Simulation summary

* B2 Ga1 O4 S2 Sr1 (P-1): DFT (PBEsol) E_f -1.84 eV/atom
* YCo2B2 (Fddd): DFT (r2SCAN) cell length a 5.595 Å, b lattice parameter 8.654 Å, c-axis lattice parameter 9.818 Å, ρ_calc 6.382 g/cc, average nearest-neighbor distance ⟨d_NN⟩ 2.113 Å
* Ag2 Cd1 S1 Se3 Si1 (Cm): DFT (PBEsol) computed E_g^dir 0.496 eV
* Al1 P1 Se1 Te3 (P1): hybrid DFT (HSE06) computed energy gap 0.99 eV
* Au1 Ni3 (Pm-3m), cell parameters taken from AuCu3: hybrid DFT (HSE06) (remark: without LO-TO splitting) highest Γ-point phonon frequency 220 cm-1
* In1 Se1 (C2/m), +0.75% (100) biaxial strain: optB88-vdW (remark: doubtful: it relaxed to a cell whose proportions differ from the given one's by over 8%) total energy per atom referenced to zero strain 0.411 meV per atom, direction-averaged in-plane stress σ_ip (positive for tension) 0.351 GPa
* Cu1 O1 (P42/mmc), +2.4% axial strain in the [001] direction: DFT (r2SCAN) cell length a 2.863 Å, c-axis lattice parameter 5.249 Å, ρ_calc 6.139 g/cc, average nearest-neighbor distance ⟨d_NN⟩ 1.942 Å, shortest O nearest-neighbour distance 1.942 Å, maximum distance from O to its first-shell neighbors 1.942 Å; vs observed: unstrained Cu1 O1 (tenorite, C2/c): density = 6.4 g/cm³
* Ru3 W5 (P-4m2): r²SCAN+SOC (remark: doubtful) mean density of states in a window of roughly ±0.2 eV centred on E_F 0.878 states/eV per atom
* GaAlB2N4 (Amm2), +0.8% biaxial strain in the (001) plane: OFR2 cell volume per atom 8.4 A^3/atom
* Ba1 Bi1 O6 Pt1 (P312), +0.5% axial strain in the [11-20] direction: v2-sregTM mean density of states in a window of roughly ±0.2 eV centred on E_F 0.872 states/eV per atom
* rhombohedral perovskite LaAlO3, +0.8% (10-10) biaxial strain: PET-MAD-S 1.6 (machine-learned potential) cell volume per atom 10.9 A^3/atom; vs observed: unstrained LaAlO3 (R-3c): volume = 10.85 Å³/atom (diffraction)
* B2 Pt6 Y1 (P6/mmm): optB86b-vdW mean density of states in a window of roughly ±0.2 eV centred on E_F 0.291 states/eV per atom
* BaPt2Zn2 (I4/mmm): CHGNet 0.3.0 (machine-learned potential) cell volume per atom 21.5 A^3/atom
* GeBi4Te7 (P-3m1), -1.6% uniaxial strain along [11-20]: rVV10 computed E_g^dir 0.404 eV; vs observed: unstrained GeBi4Te7 (layered, alternating Bi2Te3 quintuple and GeBi2Te4 septuple layers, PbBi4Te7 type, P-3m1): band gap = 0.17 eV (single crystal, 23 K, ARPES)
* Al1 As1 Ga2 Sb2 (P3m1), +1.5% axial strain in the [0001] direction: PET-OMat-S (machine-learned potential) cell volume per atom 28.3 A^3/atom
* chalcopyrite CuGaSe2 (I-42d): hybrid DFT (HSE06) cell length a 5.650 Å, c-axis lattice parameter 11.11 Å, ρ_calc 5.455 g/cc, average nearest-neighbor distance ⟨d_NN⟩ 2.431 Å, shortest Ga nearest-neighbour distance 2.429 Å, maximum distance from Ga to its first-shell neighbors 2.429 Å; vs observed: a = 5.61, c = 11 Å (chalcopyrite, 298 K), density = 5.56 g/cm³ (chalcopyrite)
* MgCd4Se5 (R3m): PET-MAD-S 1.6 (machine-learned potential) E_f -0.90 eV/atom
* Al2 Pt1 Ru2 Ti1 (Cmmm): hybrid DFT (HSE06) cell volume per atom 13.8 A^3/atom
* TiPdGe (P-62m), +1% uniaxial strain along [11-20], other dimensions held: DFT (PBEsol) (remark: without LO-TO splitting) highest Γ-point phonon frequency 262 cm-1
* In1 S2 Tl1 (R3m): DFT (PBEsol) E_f -0.54 eV/atom
* Ga1 Na3 O8 P2 (C2/m): SevenNet-0+D3(BJ) (machine-learned potential) B_0 89 GPa
* Ag1 Cu1 P2 Sr2 (P-6m2): hybrid DFT (HSE06) (remark: doubtful: it includes the strain energy of another functional's geometry) E_f -0.86 eV/atom
* La3 P1 S2 (Immm), cell parameters taken from Y3PS2: MS1 mean density of states in a window of roughly ±0.2 eV centred on E_F 0.344 states/eV per atom
* Ta2ZrC2Si (I4mm): HISS mean density of states in a window of roughly ±0.2 eV centred on E_F 0.228 states/eV per atom